DFT results

| Crystal | Space group | System | Theory | Remark | Calculated VBM–CBM gap [eV] | lab value |
|---|---|---|---|---|---|---|
| Pb2GeO6 | #136 | - | HSE | - | 0.7 | - |
| Sr4IrIn | C2/c | - | r²SCAN | - | 0.0 | - |
| GdScS3 | #62 | - | HSE | - | 2.8 | band gap = 2.1 eV (optical band gap) |
| ordered W0.75Mo0.25Os | #25 | - | r²SCAN | - | 0.0 | - |
| Pt3SnO8 | Pm | - | HSE | - | 2.9 | - |
| W2SiS6 | #164 | - | G0W0 with spin-orbit coupling | - | 1.2 | - |
| titanium tetranitrate | #14 | - | HSE | - | 4.7 | - |
| rocksalt silicon monotelluride | - | - | HSE | - | 0.0 | SiTe (amorphous): optical gap = 1.24 eV (mobility edge to mobility edge transition, pump-probe reflectivity) |
| Fe4GaGeTe3 | #164 | - | r²SCAN | - | 0.0 | - |
| Cd3Sb2O8 | #15 | - | HSE | - | 2.2 | - |
| Tb4Ga2O9 | #14 | - | HSE | 4f levels left out | 5.1 | - |
| Tc2GaAlSi2 | C2 | - | HSEsol | - | 1.4 | - |
| Cu2AuTaTe4 | #164 | - | r2SCAN+rVV10 | - | 0.0 | - |
| β-diboron trioxide | - | - | HSE | - | 10.8 | B2O3 (α, hexagonal, P3121): band gap = 9.0 eV |
| Sc5O4N | R-3m | - | r²SCAN | - | 0.0 | - |
| chalcopyrite ZnSiSb2 | - | - | HSE | - | 1.2 | - |
| dicopper sulfide | #224 | - | HSE | - | 2.8 | Cu2S (phase not stated): band gap = 1.2 eV (0 K) |
| Mg2GeS4 | Pnma | - | G0W0 with spin-orbit coupling | - | 4.2 | - |
| dithallium oxide | #166 | start: r²SCAN | GW (G0W0 from r2SCAN) | - | 1.2 | - |
| Cu2Mg2CdTe4 | #164 | - | HSE | - | 0.5 | - |
| pyrochlore Gd2Mn2O7 | - | - | HSE | - | 2.5 | - |
| lead selenohypodiphosphate | #148 | - | r²SCAN | - | 1.7 | Pb2P2Se6 (P21/c): band gap = 1.88 eV |
| PtSiS | #61 | - | HSE | - | 1.8 | - |
| Na9Be3B10O21(BO3) | #146 | - | HSE | - | 4.8 | - |
| spinel ZnGa2O4 | Fd-3m | - | GW (G0W0 from r2SCAN) | - | 5.0 | - |
| Rb2Se5 | #19 | - | G0W0 with spin-orbit coupling | - | 2.0 | - |
| MgAl2Se4 | #121 | - | DD-r2SCANH with spin-orbit coupling | - | 3.8 | - |
| LaYScAlO6 | #4 | - | HSE | - | 6.3 | - |
| orthorhombic dicalcium stannide | - | - | HSE | - | 0.4 | band gap = 0.9 eV (298 K, from conductivity slope or optical absorption edge, not stated which) |
| Zn2PI | #122 | - | DD-r2SCANH with spin-orbit coupling | - | 3.2 | - |
| tetragonal germanium disulphide | #122 | - | DD-r2SCANH with spin-orbit coupling | - | 4.0 | GeS2 (phase not stated): band gap = 3.4 eV |
| PtSnSe4 | #13 | - | HSE06+D3 | - | 0.9 | - |